First-principles data

TaW₂, thin film exposing the (101̄0) face, about 8 Å thick ({211} on the underlying cubic axes) by vdW-DF-cx -> work function φ 4.4 eV
SnGeO4 (Cmmm), neutral Ge vacancy, 24-atom cell by LDA -> total spin moment ms of the cell 3.974 μ_B, largest local spin magnetic moment μ_spin 0.343 μ_B
CdZn₄Se₃Te₂ (R3m) by PET-OMAD-S+D3(BJ) (machine-learned potential) -> lowest ω_opt(Γ) (< 0 if imaginary) 22.76 cm-1
InGaN2 (Pmc21), (010) surface, 17.5 Å film by PBEsol -> surface energy σ 1.6 J/m²
LaTiGe₂ (001) (Cmcm), 4.1 Å film by SevenNet-l3i5 (machine-learned potential) -> surface energy σ 1.1 J/m²
ZnAl₂O₄ spinel (Fd3̄m), neutral Zn monovacancy, 28-atom cell, from the pure elements by SevenNet-l3i5 (machine-learned potential) -> E_f 6.1 eV
PdTa₂S₂Se₄ (Cm), 2D sheet, 1 layer by PBE+D3(BJ) -> cleavage energy Ecl 0.5 J/m²
Hf₄C₃N (112̄0) (R3̄m), 8.1 Å film by PET-OMat-S (machine-learned potential) -> surface energy σ 3.3 J/m²
Ni₂Cu₃ (100) (C2/m), 10.8 Å film by PBEsol -> mean NN distance 2.431 Å, extent of the slab's atomic coordinates along the surface normal 9.860 Å, shortest interatomic distance 2.421 Å
LaScSb (I4/mmm) by PBE -> mean density of states in a window of roughly ±0.2 eV centred on EF 1.451 states/eV per atom
MgZn₂S₃ (112̄0) (R3m), 7.7 Å film by PBEsol -> ionization potential (IP) 6.2 eV
Ga₂AlN₃ (112̄0) (P3m1), 8.0 Å film by HSE06 -> ionization potential (IP) 6.4 eV
Cd₂GeSiO₆ (R3), Sb substitutional on Si, 1 in 4 by r2SCAN -> lattice parameter a 5.072 Å, unit-cell edge length c 15.24 Å, average distance from the dopant site to its 6 nearest neighbors 2.007 Å, per-atom volume change ΔV/V0 4.552 %
CoNi3Si8 (Pmmm), neutral Si vacancy (next to 1 Co and 3 Ni), 24-atom cell by LDA -> mean density of states in a window of roughly ±0.4 eV centred on EF 0.256 states/eV per atom
rhombohedral WS₂, 2D sheet, 3 layers by HSE06@PBE -> computed bandgap 1.6 eV [measured: WS2 (R3m): band gap = 2.38 eV (nanostructure, 1 layer, 295 K, scanning tunnelling spectroscopy)]
K₄ZnAsP (R3m) by PBE -> volume 36 Å^3/atom